| crystal | space group | system | lab value | method | result |
|---|---|---|---|---|---|
| NbCrSr₂O₆ | I4/m | - | - | r²SCAN+rVV10 | ρ 5.70 g/cm^3; ΔE vs. competing phases -93 meV per atom; cohesive energy of the solid 6.30 eV/atom |
| alpha-CsCl | Pm3̄m | - | volume 35.04 Å³/atom (diffraction) | DFT (PBE) | cell volume per atom 37.2 Å3/atom |
| Co₃P | Pnma | - | - | r2SCAN meta-GGA | total magnetic moment per atom 0.88 μ_B/atom |
| ReTaO₆ | C2/m | - | - | r²SCAN+rVV10 | ρ 6.76 g/cm^3; ΔE vs. competing phases 64 meV per atom; cohesive energy of the solid 6.41 eV/atom |
| Zn₃As₂ | P4̄m2 | no spin | Zn3As2 (Pn-3m): volume 19.61 Å³/atom (diffraction) | HSE06 hybrid DFT | cell volume per atom 20.4 Å3/atom |
| TiPbO₃ | Pm3̄m | - | TiPbO3 (P4mm): volume 12.68 Å³/atom (298 K, diffraction) | DFT-LDA | cell volume per atom 11.7 Å3/atom |
| AlIr₂Fe₂ | I4/mmm | - | - | r2SCAN meta-GGA | self-consistent r2SCAN anisotropy field 23.2 T; magnetic hardness parameter κ (self-consistent r2SCAN) 2.99; self-consistent r2SCAN energy-product limit 332 kJ/m³; magnetization μ_0M (r2SCAN) 1.29 T |
| MgSc₂GeSi | Cmmm | - | - | DFT (PBE) | total magnetic moment per atom 0.00 μ_B/atom |
| witherite (BaCO₃) | - | - | formation enthalpy -1213 kJ/mol (witherite) | r2SCAN meta-GGA | formation energy -2.45 eV/atom |
| AuLi₅As₂ | P6₃/mmc | - | - | HSE06 hybrid DFT | theoretical energy band gap 0.41 eV |
| LaBi2O4Cl | P4/mmm | - | - | r²SCANh | total magnetic moment per atom 0.00 μ_B/atom |
| anhydrite III (CaSO₄) | P6₄22 | - | - | DFT (PBE) | total magnetic moment per atom 0.00 μ_B/atom |